- TiPdSi2 (space group P21/m), +1.2% biaxial strain in the (100) plane: PBEsol+SOC theoretical band gap 0.00 eV
- B₂NP (space group #156), (11-20) in-plane biaxial strain of +2%: DFT (PBE) theoretical direct gap Eg,dir 0.573 eV
- dhcp La (space group P63/mmc), started as P63/mmc: r2SCAN meta-GGA compression modulus 23 GPa; vs measured: bulk modulus 27.9 GPa (4-layer polytype, CRC handbook value)
- cubic SrVO₃, (110) in-plane biaxial strain of -0.5%: DFT (PBE) (remark: doubtful) spin polarization ratio near the Fermi energy 16.03 %, maximum spin magnetic moment on a single atom 0.329 Bohr magnetons
- Si₆C₅Ge (space group #8), (001) in-plane biaxial strain of +1%: DFT (PBE) d_max from C to its first coordination shell 2.049 Å, strain along the (001) plane normal -0.281 %
- Mn₆AlIn (space group #200): SevenNet-l3i5 (machine-learned potential) (remark: without LO-TO splitting) highest-frequency Γ mode without LO–TO splitting 408 1/cm
- GeBr₄ (space group #215), (001) in-plane biaxial strain of +1.5%: rev-vdW-DF2 strain energy 0.415 meV/atom, average in-plane stress (σxx + σyy)/2 (tensile > 0) 0.159 GPa
- NiAgCu2 (space group R-3m): EAM (force field) frequency of the lowest Γ-point optical mode (negative values denote imaginary frequencies) 52.40 1/cm
- GaAlAsSb (space group #156), biaxially strained by +1.6% in the (0001) plane, cell otherwise fixed: DFT (PBE) (remark: doubtful: the gap is so narrow that the bands may be crossed or inverted) theoretical direct gap Eg,dir 0.039 eV
- CdPbAsCl (space group P3m1), at 4.5 GPa: DFT-LDA near-Fermi-level density of states (DOS, window half-width ≈ 0.2 eV) 0.196 states/eV per atom
- alpha-Sr2VO4 (space group I4/mmm): HSE06 hybrid DFT (remark: doubtful: the cells may be in different spin or electronic states, so their differences needn't come from the stated change) maximum spin magnetic moment on a single atom 1.038 Bohr magnetons
- NiPS₃, two-dimensional crystal: DFT (PBE) (remark: not the ground state) maximum spin magnetic moment on a single atom 1.264 Bohr magnetons, near-Fermi-level density of states (DOS, window half-width ≈ 0.2 eV) 0.214 states/eV per atom, spin polarization ratio near the Fermi energy -6.41 %
- ZrHf3O8 (space group Immm): DFT (PBEsol) hole effective mass (harmonic mean over directions) 1.943 m0
- In₂Ga₂AlAs₅ (space group #8): r2SCAN meta-GGA average volume per atom 24.9 Å³/atom
- C, two-dimensional crystal: HSE06 hybrid DFT (remark: doubtful) E_vac − EF 4.27 eV
- MnP₂FeO₆ (space group #146), (0001) in-plane biaxial strain of -0.5%: DFT (PBE) a-axis lattice constant 5.595 Å, lattice parameter c 17.18 Å, mass per unit volume 2.873 g/cm3, average nearest-neighbor distance ⟨dNN⟩ 1.658 Å, shortest center-to-vertex distance in the Mn coordination polyhedron 2.026 Å, d_max from Mn to its first coordination shell 2.026 Å
- K2Te (space group Fm-3m), +6.75% shear strain between [001] and [110]: r²SCAN+D3(BJ) electron effective mass m* 0.31 m0
- Cr4ZnSiC2 (space group P-6m2), -1.6% biaxial strain in the (0001) plane: DFT (PBEsol) near-Fermi-level density of states (DOS, window half-width ≈ 0.2 eV) 0.717 states/eV per atom, strain energy 6.628 meV/atom, average in-plane stress (σxx + σyy)/2 (tensile > 0) -5.923 GPa
- ZrPtSi (space group #62): SevenNet-l3i5 (machine-learned potential) formation energy -1.17 eV per atom
- Li₂CdZnP₂ (space group #160), (0001) in-plane biaxial strain of +1%: DFT (PBEsol) (remark: doubtful) average high-frequency dielectric constant 10.73, n∞ (orientational average) 3.276
- CaZn₂As₂ (space group #164): r²SCAN+D3(BJ) formation energy -0.81 eV per atom
- CuZnO₂ (space group #156), pressure: 10 GPa: DFT (PBEsol) near-Fermi-level density of states (DOS, window half-width ≈ 0.4 eV) 0.557 states/eV per atom
- RbScO₂ (space group #194), (0001) in-plane biaxial strain of -3%: DFT (PBE) theoretical band gap 3.39 eV
- RbAu3PI (space group P3m1), +3% shear strain between [11-20] and [0001]: DFT (PBEsol) strain energy 0.897 meV/atom, τ 0.309 GPa
- SnGePCl, two-dimensional crystal, under an in-plane biaxial strain of +0.75%: DFT (PBE) (remark: doubtful) hole effective mass (harmonic mean over directions) 0.485 m0
- Cs₂YAuCl₆ (space group #225): DFT (PBE) mass per unit volume 3.985 g/cm3, average nearest-neighbor distance ⟨dNN⟩ 2.895 Å, a-axis lattice constant 10.84 Å, Cs-site bond length averaged over the 12 nearest neighbours 3.833 Å
- InGa5P6 (space group Cm), +3.6% shear strain between [100] and [001]: DFT-LDA theoretical direct gap Eg,dir 0.910 eV
- Y₃Sc₂BN₆ (space group #156): r2SCAN meta-GGA theoretical band gap 0.54 eV
- Sn₂Si₃CGe₄ (space group #44): PET-OMAD-S (machine-learned potential) compression modulus 78 GPa
- chalcopyrite ZnSnAs₂ (space group #122), pressure: 3 GPa: DFT (PBE) (remark: without LO-TO splitting) highest-frequency Γ mode without LO–TO splitting 245 1/cm
- IrAl₃ (space group #221): PET-OMAD-S (machine-learned potential) average volume per atom 14.3 Å³/atom
- ReSSe (space group #187): PBE+D3(BJ) (remark: without LO-TO splitting) highest-frequency Γ mode without LO–TO splitting 343 1/cm